Calculated properties

trigonal ordered Hg₀.₂₅Cd₀.₇₅S₀.₇₅Se₀.₂₅ [#156]
functional: PET-OMat-S (machine-learned potential)
C44: 14.66 GPa

trigonal W₃TaS₂Se₆ [#156]
functional: LDA
remark: doubtful: it includes the strain energy of another functional's geometry
formation energy from the elements: -0.74 eV/atom

monoclinic PdPtCo₂O₄ [#10], (010) plane strained biaxially by +1.5%
functional: PBE
a: 5.032 Å
unit cell dimension b: 2.819 Å
c-axis length: 6.278 Å
ρ: 9.356 g cm⁻³
mean NN distance: 1.948 Å
smallest first-neighbour distance of palladium: 2.050 Å

cubic ordered Sn₀.₅Si₀.₅O₂ [#216]
functional: PW91
remark: doubtful
hole effective mass (harmonic mean over directions): 2.173 m₀

tetragonal Ba₂RuTaO₆ [#123]
functional: PBE
formation energy from the elements: -2.63 eV/atom

Zn2AsI [R3m], +2% biaxial strain in the (0001) plane
functional: r2SCAN+D3(BJ)
calculated band gap: 0.75 eV

orthorhombic ordered Sc₀.₅Al₀.₂₅In₀.₂₅N [#74], ordered, space group Imma, 62% unlike pairs
functional: PBEsol
hole effective mass (harmonic mean over directions): 0.531 m₀
energy per atom referenced to the P2/m atomic arrangement: 17.09 meV/atom

trigonal ordered Si₀.₅Ge₀.₅ [#156], uniaxial [11̄00] strain of -0.5%
functional: GFN1-xTB (tight binding)
wavenumber of the lowest-lying optical phonon at the Brillouin zone centre (negative if imaginary): 50.15 cm-1

hexagonal Na₂GaBC₂ [#187]
functional: SevenNet-0 (machine-learned potential)
volume: 12.8 Å³ per atom

cubic ordered KTa₀.₅Nb₀.₅S₃ [#225]
functional: PBEsol
calculated band gap: 0.00 eV

ScB4N5 [R3m]
functional: LDA
calculated minimum direct band gap: 1.999 eV

InGa3Al2As6 [P3m1]
functional: PBEsol
volume: 23.6 Å³ per atom

rhombohedral Al4C3 [R-3m], +3% biaxial strain in the (11-20) plane
functional: PBE
volume: 12.1 Å³ per atom
experimental value: unstrained Al4C3 (R-3m): volume = 11.42 Å³/atom (diffraction)

Ba2STe [R-3m], +1.5% biaxial strain in the (0001) plane, other dimensions held
functional: HSE06@PBE
calculated band gap: 2.40 eV

rhombohedral Ba₂LaSbO₆ [#148]
functional: r2SCAN
C33: 179.7 GPa
C44: 40.27 GPa

tetragonal Hf₂Cr₃N₅ [#139]
functional: PET-OMat-S (machine-learned potential)
remark: not the ground state
bulk elastic modulus: 200 GPa

tetragonal Nb₂MnB₂ [#127]
functional: MACE-MPA-0 (machine-learned potential)
formation energy from the elements: -0.67 eV/atom

tetragonal ordered ZnS₀.₈Te₀.₂ [#119], (001) plane strained biaxially by +1.5%
functional: PBEsol
a: 3.963 Å
c-axis length: 26.81 Å
ρ: 4.597 g cm⁻³
mean NN distance: 2.373 Å
smallest first-neighbour distance of tellurium: 2.573 Å
largest Te–ligand distance in the first coordination shell: 2.573 Å

tetragonal TiO₂ [#136], constrained to the SnO₂ lattice
functional: LDA
bulk elastic modulus: 99 GPa
experimental value: unstrained TiO2 (rutile, P42/mnm): bulk modulus = 206 GPa

orthorhombic Si₂N₂O [#36]
functional: GLLB-SC
calculated band gap: 8.03 eV

Co4NiSi10 [Immm]
functional: PBEsol
formation energy from the elements: -0.56 eV/atom

monoclinic ZrSn₂S₆ [#12], (001) plane strained biaxially by -0.75%
functional: GLLB-SC
hole effective mass (harmonic mean over directions): 1.315 m₀

ilmenite-type ZnGeO3 [R-3], -2% uniaxial strain along [1-100]
functional: PBE
volume: 10.3 Å³ per atom

tetragonal Ta₂Nb₂CN₃ [#139], (001) plane strained biaxially by +3%
functional: PET-OMAD-S (machine-learned potential)
ΔE vs. the undeformed cell: 38.21 meV/atom
mean in-plane normal stress in the tension-positive convention: 17.53 GPa